DFT results

Crystal & Space group & Case & Theory & Remark & Calculated bandgap [eV] & expt. \\
\hline
calcite-type gallium orthoborate & - & biaxial ε_∥ = -1.5%, (0001) plane & DFT-PBE & - & 4.00 & - \\
monoclinic Cd3Te3O10 & P2_1, monoclinic & - & HSE06@PBE & - & 3.44 & - \\
wurtzite lithium fluoride & - & - & HSE06@PBE & - & 9.85 & LiF (Fm-3m): band gap = 13.6 eV (direct, at zone centre) \\
rock-salt GaN & Fm-3m & - & PBE+D3(BJ) & - & 0.53 & GaN (wurtzite, P63mc): band gap = 3.4 eV (optical) \\
LuTaO4 & P-4m2 & - & DFT-PBE & doubtful & 2.47 & - \\
KH2PO3S & Cm & -0.5% biaxial strain in the (010) plane & DFT-PBEsol & - & 4.65 & - \\
trigonal ZrTi2S6 & P-3m1, trigonal & - & DFT-HSE06 & - & 0.83 & - \\
monoclinic Ir2Ni2SiGe3 & Pm, monoclinic & at a pressure of 12 GPa & AM05 & - & 0.00 & - \\
tetragonal SrPd2As2 & I4/mmm, tetragonal & at a pressure of 4 GPa & DFT-r2SCAN & - & 0.00 & SrPd2As2 (ThCr2Si2 type, collapsed tetragonal, I4/mmm) at ambient pressure: band gap = 0 eV (a metal, no gap) \\
trigonal K4SbTaO6 & P3, trigonal & - & DFT-PBE & - & 3.05 & - \\
tetragonal LuScO2Br2 & P4mm, tetragonal & - & DFT-HSE06 & - & 4.85 & - \\
trigonal WNb2C3 & P-3m1, trigonal & at a pressure of 10 GPa & DFT-r2SCAN & - & 0.00 & - \\